First-principles data

With DFT (PBEsol), we obtain for L12 Pt3Pd a highest zone-centre vibration of the computed cell of 208.6 cm⁻¹.

With PET-OMat-S (machine-learned potential), we obtain for tetragonal lithium copper sulfide (LiCuS) in P42/mmc (remark: without LO-TO splitting) a highest zone-center phonon of 467 cm⁻¹.

With DFT (PBEsol), we obtain for the neutral Ba vacancy in cubic perovskite NbBaO3 (40-atom supercell, elemental reference states) (remark: doubtful) a formation energy of 2.59 eV.

With DFT (PBEsol), we obtain for the hcp metallic lead (10-10) surface (d_slab = 12.0 Å) a calculated band gap of 0.00 eV. Experimentally, bulk Pb (Fm-3m) has a band gap of 0 eV (a metal, no gap).

With DFT (r2SCAN), we obtain for FeB-type LaSi in Pnma a volume of 25.9 Å³ per atom. Measurements on it find a volume of 25.16 Å³/atom (diffraction).

With DFT (PBE), we obtain for the (11-20) surface plane of rhombohedral sodium chromium selenide (NaCrSe2) in R-3m (d_slab = 7.6 Å) an ionization energy of 4.17 eV.

Calculations on hexagonal hafnium(IV) telluride (HfTe2) in P63mc with vdW-DF-C09 (remark: doubtful: it includes the strain energy of another functional's geometry) yield a formation energy of -0.81 eV per atom.

Calculations on trigonal hafnium titanium vanadium nitride (HfTiVN3) in P3m1 with DFT (PBE) (remark: doubtful) yield an elastic constant C33 of 448.2 GPa, an elastic constant C44 of 194.4 GPa, a Poisson's ratio (Hill average) of 0.247, a longitudinal speed of sound in a polycrystal of 7.422 km/s, a transverse speed of sound in a polycrystal of 4.299 km/s and an elastic Debye temperature of 658.0 K.

With HSE06@PBE, we obtain for the hexagonal CaFCl (11-20) surface in P63/mmc (d_slab = 5.9 Å) a calculated smallest direct gap of 6.352 eV.

With PBE+D3, we obtain for the (0 1 0) surface plane of monoclinic lithium zinc orthogermanate (Li2ZnGeO4) in C2/m (d_slab = 4.4 Å) an ionization energy of 5.26 eV.

Calculations on a substitutional S impurity at the P site in trigonal AlInPAs in P3m1 (1/9 substitution) with DFT (PBE) yield a lattice constant a of 4.120 Å, a lattice constant c of 6.806 Å, a mean distance from the doped site to its 4 nearest neighbours of 2.587 Å and a change in volume per atom of 0.799 %.

With hybrid DFT (HSE06), we obtain for a free-standing 2D crystal of Mn2AsPS6 a magnetic moment of 0.40 μB per atom.

With DFT (PBE), we obtain for the (010) surface of MgSnO2 in P21/m (5.3 Å film) an ionization energy of 4.44 eV.

With DFT (r2SCAN), we obtain for a substitutional Cl impurity at the B site in hexagonal hafnium diboride (1/16 substitution) (remark: doubtful: it includes the strain energy of another functional's geometry) a substitution energy of 8.83 eV.

With DFT (LDA), we obtain for a substitutional Te impurity at the Br site in cubic ordered Cs0.25K0.75Br in Im-3m (1/16 substitution) (remark: doubtful: it includes the strain energy of another functional's geometry) a substitution energy of 3.70 eV.

Calculations on trigonal MoWS3Se in P3m1 with rVV10 yield a calculated widest gap near the Fermi level of 0.713 eV and a calculated gap between filled and empty levels of 0.713 eV.